The (112) surface of ScRhSi (space group Pnma) was studied in DFT-r2SCAN, where its vacuum work function equals 4.01 eV.

Sc2SnSb (space group Cmcm) was studied in r²SCAN+rVV10, where its Wulff shape elongation equals 1.03, its flatness of the Wulff construction equals 1.012, its Wulff area fraction of the main facet family equals 69 %, its area-weighted mean surface energy from the Wulff construction equals 0.84 J m⁻², its energy of formation of a 5 nm nanocrystal equals -0.724 eV per atom and its ECS sphericity equals 0.84.

Within HSEsol, CsLa3O5 (space group Pnma, orthorhombic) is found to have an average volume per atom of 20.8 Å³ per atom.

Within DFT-r2SCAN, the (10-17) facet of Li2ZrTeO6 (space group R3, rhombohedral) is found to have a surface energy σ of 1.54 J m⁻².

Within r²SCAN+rVV10, NiAs-type AlAs (space group P63/mmc) is found to have an average volume per atom of 17.9 Å³ per atom. Experiment gives AlAs (F-43m) a volume of 22.67 Å³/atom (diffraction).

Mg3Al2Si3O12 (space group Ia-3d, cubic) was studied in a hybrid's calculation of manganese's light (HSE06 ΔSCF on r²SCAN+U's structure, scaled to measurement), where its photon energy of Mn(II) emission equals 2.169 eV.

Zn2As2O7 (space group C2/m) was studied in DFT-r2SCAN, where its calculated density equals 4.99 g/cm3, its energy relative to competing phases equals 10 meV per atom and its atomisation energy per atom equals 4.07 eV per atom.

Within DFT-r2SCAN, Ag3ZnF6 (space group P21/c) is found to have a shear modulus G of 15 GPa and a Young modulus of 42 GPa.